Simulation summary

manganese telluride in Cmc2$_{1}$, +0.75% uniaxial strain along [010] | vdW-DF2 | magnetic moment per atom: 0.00 μ_B/atom
Cu$_{5}$Co in P$\bar{3}$m1 | MACE-MPA-0 (machine-learned potential) | Voigt–Reuss–Hill shear modulus: 52.02 GPa | VRH-averaged elastic modulus E: 138.5 GPa | elastic stiffness constant C$_{11}$: 236.7 GPa | elastic stiffness constant C$_{12}$: 105.5 GPa | elastic stiffness constant C$_{13}$: 75.50 GPa | elastic stiffness constant C$_{33}$: 247.0 GPa
Na3VAs2Cl2 in Fmm2, at 2 GPa | PET-OMAD-S+D3(BJ) (machine-learned potential) | mean atomic volume: 20.5 Å3/atom
AlInSb$_{2}$ in P$\bar{4}$m2, -1% uniaxial strain along [100] | PBE+D3(BJ) | orientationally averaged effective hole mass (harmonic average): 0.083 m_0 | strain energy E$_{s}$: 0.610 meV atom⁻¹ | longitudinal stress in uniaxial tension (+) or compression (−): -0.681 GPa
Sn3Si7C2 in P3m1, at 8 GPa | DFT (PBE) | electronic density of states near the Fermi level (within about 0.4 eV): 0.244 states/eV per atom
Re$_{2}$ZrO$_{8}$, 2D sheet | DFT (r2SCAN) (remark: doubtful: it includes the strain energy of another functional's geometry) | formation energy: -2.08 eV atom⁻¹
AgLi$_{2}$F$_{3}$ in P6$_{3}$/mcm | WC | Voigt–Reuss–Hill shear modulus: 21.87 GPa | VRH-averaged elastic modulus E: 59.23 GPa | total-energy difference E − E_P$\bar{3}$m1: 65.91 meV atom⁻¹ | VRH Poisson's ratio: 0.354
Cd$_{6}$MgO$_{7}$ in C2/m | DFT (PBEsol) | formation energy: -1.30 eV atom⁻¹
ReW$_{3}$Ta$_{2}$ in Cmm2 | RPBE (remark: doubtful: it includes the strain energy of another functional's geometry) | formation energy: -0.01 eV atom⁻¹
HfPbLa$_{2}$O$_{6}$ in R$\bar{3}$ | DFT (PBEsol) | theoretical smallest valence-to-conduction band gap at the same k-point: 2.677 eV
titanium nitride, +2% uniaxial strain along [001], other dimensions held | PBE+D3(BJ)-ATM | lowest Γ-point phonon frequency excluding acoustic modes (imaginary reported as negative): 471.4 1/cm
Zn$_{7}$CdTe$_{8}$ in R3m, +2% biaxial strain in the (0001) plane | bond-order (force field) | mean atomic volume: 28.8 Å3/atom
BiSbSeTe2 in R3m, -1.2% uniaxial strain along [0001] | DFT-LDA | strain energy E$_{s}$: 0.497 meV atom⁻¹ | longitudinal stress in uniaxial tension (+) or compression (−): -0.445 GPa
Al$_{2}$Cu$_{4}$AgNi in R3m, -0.8% uniaxial strain along [11-20] | EAM (force field) | strain energy E$_{s}$: -1.879 meV atom⁻¹ | longitudinal stress in uniaxial tension (+) or compression (−): 4.532 GPa
theta-TaN in P-6m2, +2.4% biaxial strain in the (0001) plane | DFT (r2SCAN) | mean atomic volume: 11.2 Å3/atom [expt.: unstrained TaN (P-6m2): volume 10.78 Å³/atom (diffraction)]
Ag2PbSiO4 in Pmmm | PBE+D3(BJ) | theoretical electronic band gap: 0.00 eV
CoCuAl2 in P4/mmm | PET-OMat-S (machine-learned potential) | elastic stiffness constant C$_{44}$: 111.1 GPa | VRH Poisson's ratio: 0.295 | longitudinal wave speed c$_{L}$ in a polycrystal: 6.240 km s⁻¹ | polycrystalline transverse sound velocity: 3.366 km s⁻¹ | Debye temperature from elastic constants: 482.8 K
Al$_{2}$B$_{4}$N$_{3}$P$_{3}$ in Cm, -3% biaxial strain in the (001) plane | PBE+D3(BJ) | electronic density of states near the Fermi level (within about 0.4 eV): 0.091 states/eV per atom | strain energy E$_{s}$: 18.25 meV atom⁻¹ | half-trace of the in-plane stress tensor (compression negative): -7.689 GPa
WMoS4, sheet, +1% uniaxial strain in its plane, at right angles to a shortest lattice vector | DFT (PBEsol) | length of lattice vector a: 3.137 angstrom | unit-cell edge length b: 5.500 angstrom | mean NN distance: 2.396 angstrom | thickness t measured between outermost atomic centres: 3.118 angstrom | shortest bond length from W to its first coordination sphere: 2.397 angstrom | maximum first-shell bond length around tungsten: 2.399 angstrom
Pt$_{3}$Pd$_{2}$ in R$\bar{3}$m, on the lattice of Pd2Ni3 | DFT (PBE) | mean NN distance: 2.593 angstrom | average Pt-site bond length (12 nearest neighbors): 2.636 angstrom
TlGaTi2S6 in Pmm2 | DFT (PBEsol) | mean atomic volume: 22.7 Å3/atom
Zr$_{3}$Hf$_{2}$S$_{7}$Se$_{3}$ in P3m1, +1.5% biaxial strain in the (0001) plane | rev-vdW-DF2 | mean atomic volume: 23.6 Å3/atom
SnGeO4 in Pmn21, +4.5% uniaxial strain along [100] | DFT-LDA | electron effective mass: 0.16 m_0
cubic perovskite PbSnO3 in Pm-3m, started as Pmmm | MACE-MPA-0 (machine-learned potential) | mean atomic volume: 14.0 Å3/atom [expt.: PbSnO3 (Fd-3m): volume 15.39 Å³/atom (diffraction)]